WC gives Sc3Ni2Ga [P4/mmm, no. 123] a computed band gap of 0.00 eV.
HSE06 predicts that ordered Hf0.5Ti0.5SiS4 [I-4m2, no. 119] (-0.75% uniaxial strain parallel to [100]) has a computed band gap of 1.82 eV.
r²SCAN gives Rb5KSOTe [P4mm, no. 99] a computed band gap of 1.02 eV.
rVV10 predicts that Bi2STeCl2 [P3m1] (+2% uniaxial strain along [0001], other dimensions held) has a computed band gap of 0.92 eV.
HSE06 predicts that Hf6PtAl2 [P-62m] (-3% biaxial strain in the (11-20) plane, other dimensions held) has a computed band gap of 0.00 eV.
r²SCAN+D3(BJ)-ATM gives Cs2MgI2Cl2 [I4/mmm, no. 139] (uniaxially strained by -2.25% along [100], zero transverse strain) a computed band gap of 4.11 eV.
PBEsol predicts that Rb2LaScS4 [P2/m, no. 10] has a computed band gap of 1.92 eV.
HSE12s gives Mo2SiP [P4mm, no. 99] a computed band gap of 0.00 eV.
LDA gives Mg2SiO4 [P-3m1, no. 164] a computed band gap of 4.75 eV. When Mg2SiO4 (Pnma) is measured, the optical gap is 8.4 eV (optical absorption and reflectivity).
r²SCAN+D4 gives Bi4As2Se3 [P-3m1, no. 164] a computed band gap of 0.56 eV.
evGW0@r²SCAN predicts that RbBr3 [P-1, no. 2] (constrained to the KBr3 lattice) has a computed band gap of 4.36 eV.
revPBE0 predicts that BeZnGe2As4 [I-4, no. 82] has a computed band gap of 2.00 eV.
HSE06 gives TaMo6 [R-3m, no. 166] ((0001)-plane biaxial strain: +2%, cell clamped out of plane) a computed band gap of 0.00 eV.
HSE06 gives LiMg2NS [P4/mmm, no. 123] a computed band gap of 2.85 eV.
HSE12s gives In3As2 [R-3m, no. 166] a computed band gap of 0.00 eV.
GW (G0W0 from HSE06) gives ordered AlP0.5Sb0.5 [Cm, no. 8] (constrained to the Ga2PSb lattice) a computed band gap of 1.68 eV.